{"formula": "B1 LiBr", "case": "at a pressure of 6 GPa", "xc": "PET-MAD-S 1.6 (machine-learned potential)", "mean atomic volume [A^3/atom]": 17.6, "experiment": "LiBr (Fm-3m) at ambient pressure: volume = 20.81 Å³/atom (diffraction)"}
{"formula": "NaBiS₂ (sodium bismuth sulfide)", "sg": "No. 141", "xc": "PBE+D3(BJ)", "mean atomic volume [A^3/atom]": 22.7}
{"formula": "intermetallic LaMn₄Al₈", "sg": "No. 139", "xc": "PBE", "mean atomic volume [A^3/atom]": 15.7}
{"formula": "intermetallic AuCuSn₂", "sg": "No. 164", "xc": "PET-OMat-S (machine-learned potential)", "mean atomic volume [A^3/atom]": 21.6}
{"formula": "Hf₃NbO₈ (hafnium niobium oxide)", "sg": "No. 115", "xc": "LDA", "mean atomic volume [A^3/atom]": 10.4}
{"formula": "InSb (indium antimonide)", "xc": "PET-OMat-S (machine-learned potential)", "mean atomic volume [A^3/atom]": 36.5, "experiment": "volume = 33.85 Å³/atom (diffraction)"}
{"formula": "CaMgFeH6", "sg": "F-43m", "case": "-0.75% biaxial strain in the (110) plane", "xc": "PBEsol", "mean atomic volume [A^3/atom]": 8.1}
{"formula": "HfZrN₂ (hafnium zirconium nitride)", "sg": "No. 164", "case": "ordered, space group P3̄m1, 38% unlike pairs", "xc": "PBE", "mean atomic volume [A^3/atom]": 11.9}